With PBE, we obtain for rorisite (CaFCl) (P4/nmm) (at 4 GPa) a volume of 16.6 Å³ per atom. In experiments on CaFCl (P4/nmm) at ambient pressure, the volume is 17.23 Å³/atom (diffraction).
With Stillinger-Weber (force field), we obtain for ordered Cd0.25Hg0.75S (P-43m) a volume of 25.1 Å³ per atom.
With PET-MAD-S 1.6 (machine-learned potential), we obtain for AlSb (F-43m) (-3% biaxial strain in the (110) plane) a volume of 28.4 Å³ per atom. In the lab, unstrained AlSb (F-43m) shows a volume of 28.86 Å³/atom (diffraction).
With CHGNet 0.3.0 (machine-learned potential), we obtain for ordered Ga0.5Al0.5N (R3m) a volume of 11.2 Å³ per atom.
With PBE+D3, we obtain for Ga2AlP3 (P3m1) a volume of 20.6 Å³ per atom.
With PET-MAD-S 1.6 (machine-learned potential), we obtain for ordered Cd0.5Zn0.5Se (P-4m2) a volume of 25.6 Å³ per atom.
With PBE, we obtain for CaPd2Si2 (I4/mmm) a volume of 17.9 Å³ per atom.
With PBEsol, we obtain for hexagonal rhenium diboride (pressurized to 4 GPa) a volume of 8.9 Å³ per atom. In the lab, ReB2 (P63/mmc) at ambient pressure shows a volume of 9.08 Å³/atom (diffraction).
With PBE+rVV10L, we obtain for TaVN2 (Pmm2) a volume of 9.8 Å³ per atom.
With LDA, we obtain for yttrium nickel borocarbide (I4/mmm) a volume of 10.2 Å³ per atom.
Calculations on SrCd2Sb2 (P-3m1) with PET-MAD-S 1.6 (machine-learned potential) yield a volume of 30.7 Å³ per atom. When SrCd2Sb2 (P-3m1) is measured, the volume is 30.04 Å³/atom (diffraction).
Calculations on γ-vanadium dihydride with PET-OMAD-S (machine-learned potential) yield a volume of 6.0 Å³ per atom. Measurements on it find a volume of 6.49 Å³/atom (diffraction).
With PBEsol, we obtain for wurtzite boron nitride (pressurized to 2.5 GPa) a volume of 5.8 Å³ per atom. Experiment gives BN (F-43m) at ambient pressure a volume of 5.91 Å³/atom (diffraction).
With PBEsol, we obtain for In2GaN3 (I4/mmm) a volume of 11.7 Å³ per atom.
With r2SCAN, we obtain for ordered Sc0.5Al0.5N (P4/nmm) a volume of 10.0 Å³ per atom.
With r2SCAN+D4, we obtain for wurtzite silicon carbide (+0.8% (11-20) biaxial strain) a volume of 10.4 Å³ per atom. As measured, unstrained SiC (P63mc) has a volume of 10.34 Å³/atom (diffraction).
Calculations on HfZrCO (P3m1) with SevenNet-l3i5 (machine-learned potential) yield a volume of 12.8 Å³ per atom.
Calculations on Ta3V (Fm-3m) with PBEsol yield a volume of 16.6 Å³ per atom.
Calculations on antiperovskite Ni3CdN (+1% (001) biaxial strain) with PBEsol yield a volume of 11.1 Å³ per atom. Measurements on unstrained Ni3CdN (Pm-3m) find a volume of 11.40 Å³/atom (diffraction).
Calculations on AlBP2 (R3m) (-0.5% (11-20) biaxial strain) with PBEsol yield a volume of 15.7 Å³ per atom.
Calculations on B2 CoAl (Pm-3m) with r2SCAN yield a volume of 11.2 Å³ per atom.
With SevenNet-0 (machine-learned potential), we obtain for titanium aluminide (Pnma) a volume of 16.4 Å³ per atom.
Calculations on gallium phosphide with PET-OMat-S+D3(BJ) (machine-learned potential) yield a volume of 20.2 Å³ per atom. Experimentally, it has a volume of 20.24 Å³/atom (diffraction).
With PBEsol, we obtain for HfNbB4 (Pmmm) a volume of 9.4 Å³ per atom.